AlVOs2 (space group P4/mmm, No. 123) was studied in r2SCAN, where its bulk modulus B equals 289 GPa.
Within r²SCAN+rVV10, AgZnI3 (space group Cm) is found to have a bulk modulus B of 19 GPa.
inverse spinel Ga2FeO4 (space group Imma, No. 74) was studied in r²SCAN+rVV10, where its bulk modulus B equals 203 GPa.
RuTi2H2 (space group I4/mmm, No. 139) was studied in r2SCAN, where its bulk modulus B equals 187 GPa.
YBi2O4I (space group P4/mmm) was studied in r²SCAN+rVV10, where its bulk modulus B equals 77 GPa.
Within r2SCAN, Hg2RbF6 (space group P4/mmm, No. 123) is found to have a bulk modulus B of 68 GPa.
Within r2SCAN, half-Heusler SnPtMg is found to have a bulk modulus B of 103 GPa.
kesterite-type copper zinc tin sulphide was studied in r²SCAN+rVV10, where its bulk modulus B equals 81 GPa. As measured, it has a bulk modulus of 74 GPa (ordered kesterite, 300 K, high-pressure powder XRD).
Y2LiC (space group P-3m1, No. 164) was studied in r2SCAN, where its bulk modulus B equals 37 GPa.
Ti2N2BrF (space group P21/m) was studied in r²SCAN+rVV10, where its bulk modulus B equals 53 GPa.
AgKO2 (space group Pmmm, No. 47) was studied in r2SCAN, where its bulk modulus B equals 54 GPa.
Within r2SCAN, AlZnRhNi (space group F-43m, No. 216) is found to have a bulk modulus B of 189 GPa.
Within r²SCAN+U, Fe2OsO6 (space group P-31m) is found to have a bulk modulus B of 234 GPa.
Within PBE, W2B (tungsten hemiboride) (space group I4/mcm, No. 140) is found to have a bulk modulus B of 330 GPa.
Ti3Al (space group P63/mmc) was studied in r2SCAN, where its bulk modulus B equals 121 GPa. In the lab, Ti3Al (P63/mmc) shows a bulk modulus of 113 GPa.
SnZnNi6 (space group Fm-3m, No. 225) was studied in r2SCAN, where its bulk modulus B equals 187 GPa.
Ni2YGe2 (space group I4/mmm, No. 139) (spin polarization neglected) was studied in PBE, where its bulk modulus B equals 119 GPa.
Within PBE, W2Ni3Si (space group P63/mmc) is found to have a bulk modulus B of 269 GPa.